Calculations on Cu₂TaTi (space group P2/m) with OFR2 yield an electronic density of states near the Fermi level (within about 0.2 eV) of 0.778 states/eV per atom and a mean carrier speed at the Fermi energy of 3.949 10⁵ m/s.
With PBEsol, we obtain for ZnCuRhY (space group F4̄3m) an electronic density of states near the Fermi level (within about 0.2 eV) of 0.567 states/eV per atom, a mean carrier speed at the Fermi energy of 5.645 10⁵ m/s, a G_VRH of 4.43 GPa, a polycrystalline Young's modulus (Hill) of 13.12 GPa, a single-crystal elastic constant C11 of 120.6 GPa and a single-crystal elastic constant C12 of 114.8 GPa.
With PBEsol, we obtain for Pd₂Te₂SeS (space group Pm) an electronic density of states near the Fermi level (within about 0.2 eV) of 0.449 states/eV per atom, a G_VRH of 27.54 GPa, a polycrystalline Young's modulus (Hill) of 73.70 GPa, a direction-averaged Drude plasma frequency of 4.822 eV, an orientationally averaged ρλ figure of merit of 14.44 10⁻¹⁶ Ω m² and a Poisson's ratio ν_H in the Hill approximation of 0.338.
With r2SCAN+rVV10, we obtain for Au₂CuTa₄ (space group Cmmm) an electronic density of states near the Fermi level (within about 0.2 eV) of 0.700 states/eV per atom.
With HISS, we obtain for MgGaZnTa (space group I4̄m2) (on the lattice of TaZnGaAl) an electronic density of states near the Fermi level (within about 0.2 eV) of 0.502 states/eV per atom and a mean carrier speed at the Fermi energy of 5.067 10⁵ m/s.
Calculations on Zr₃Lu (space group P6̄m2) with HSE06 yield an electronic density of states near the Fermi level (within about 0.2 eV) of 0.778 states/eV per atom, a mean carrier speed at the Fermi energy of 3.130 10⁵ m/s, a G_VRH of 49.70 GPa, a polycrystalline Young's modulus (Hill) of 123.5 GPa, a single-crystal elastic constant C11 of 153.2 GPa and a single-crystal elastic constant C12 of 47.83 GPa.
Calculations on Co2FeSi (space group Fm-3m) with rSCAN yield an electronic density of states near the Fermi level (within about 0.2 eV) of 0.211 states/eV per atom, a mean carrier speed at the Fermi energy of 7.760 10⁵ m/s, a DOS spin polarization near E_F of 35.91 % and a largest on-site spin moment of 3.095 μB. Experiment gives it an ordered moment of 2.6 μB (L2_1 full Heusler, for Fe, 300 K, XMCD at L2).
Calculations on Pt5ZnAl2 (space group Cmmm) with rMS-RPBEl yield an electronic density of states near the Fermi level (within about 0.2 eV) of 0.164 states/eV per atom.